Computed values

1. monoclinic Au4InGe (space group C2/m, #12): DFT-r2SCAN V/N 20 Å³/atom
2. tetragonal Rb3CrF7 (space group P4/mbm, #127): r2SCAN+U V/N 17 Å³/atom [expt.: volume 17.53 Å³/atom (diffraction)]
3. hexagonal ordered Ti2Hg0.5Cd0.5N (space group P-6m2, #187): DFT-r2SCAN V/N 14 Å³/atom
4. tetragonal ordered ZrFeCoGa0.5Al0.5 (space group P-4m2, #115): DFT-r2SCAN V/N 14 Å³/atom
5. triclinic C20H12AgN3O3 (space group P-1, #2): r2SCAN+rVV10 V/N 11 Å³/atom
6. trigonal EuMnTeO6 (space group P312, #149): r2SCAN+U V/N 13 Å³/atom
7. triclinic CsPb2NiCl8 (space group P-1, #2): r2SCAN+U+rVV10 V/N 28 Å³/atom
8. Ti5Si2Bi (space group I4/mcm): DFT-r2SCAN V/N 17 Å³/atom
9. monoclinic CaYAgTe3 (space group P21/m, #11): r2SCAN+rVV10 V/N 30 Å³/atom
10. rhombohedral RbK2Al3F12 (space group R-3m, #166): DFT-r2SCAN V/N 14 Å³/atom
11. ScInGa2 (space group P4/mmm): DFT-r2SCAN V/N 19 Å³/atom
12. monoclinic ordered FeTe0.5Se1.5 (space group Pm, #6): DFT-r2SCAN V/N 21 Å³/atom
13. orthorhombic Ni2Pt2Cu (space group Immm, #71): DFT-r2SCAN V/N 13 Å³/atom
14. FeAuSn2 (space group P-3m1): DFT-r2SCAN V/N 21 Å³/atom
15. tetragonal BaCo4B4 (space group P42/n, #86): DFT-r2SCAN V/N 11 Å³/atom
16. orthorhombic Sr4Y2Fe6O15 (space group Fmm2, #42): r2SCAN+U V/N 13 Å³/atom
17. monoclinic K2ThBr4Cl2 (space group C2/m, #12): r2SCAN+rVV10 V/N 34 Å³/atom
18. L12 zirconium trialuminide: DFT-r2SCAN V/N 17 Å³/atom [expt.: ZrAl3 (I4/mmm): volume 17.28 Å³/atom (diffraction)]
19. Au5As (space group Amm2): DFT-r2SCAN V/N 18 Å³/atom
20. cubic Rb2LiScCl6 (space group Fm-3m, #225): r2SCAN+rVV10 V/N 25 Å³/atom
21. hexagonal Sc5Pt3 (space group P63/mcm, #193): DFT-r2SCAN V/N 19 Å³/atom
22. orthorhombic Sr3InAs3 (space group Pnma, #62): r2SCAN+rVV10 V/N 29 Å³/atom
23. orthorhombic Cu3NiO6 (space group Cmmm, #65): r2SCAN+U V/N 10 Å³/atom
24. monoclinic La6Sn2AsSe3 (space group C2/m, #12): r2SCAN+rVV10 V/N 31 Å³/atom
25. orthorhombic SrY2Te4 (space group Cmcm, #63): r2SCAN+rVV10 V/N 34 Å³/atom
26. tetragonal HfZr2Al2 (space group P4/mbm, #127): DFT-r2SCAN V/N 20 Å³/atom
27. triclinic Li3MnAl2O6 (space group P-1, #2): r2SCAN+U V/N 10 Å³/atom
28. cubic Li3HTe (space group Pm-3m, #221): DFT-r2SCAN V/N 15 Å³/atom
29. orthorhombic Ca3Zn2Ga3 (space group Cmcm, #63): DFT-r2SCAN V/N 22 Å³/atom
30. orthorhombic Ca12MgCu5 (space group Immm, #71): DFT-r2SCAN V/N 30 Å³/atom
31. triclinic Tl2CoNp3O12 (space group P-1, #2): r2SCAN+U V/N 18 Å³/atom
32. CaSc3Ni8 (space group R3m): DFT-r2SCAN V/N 14 Å³/atom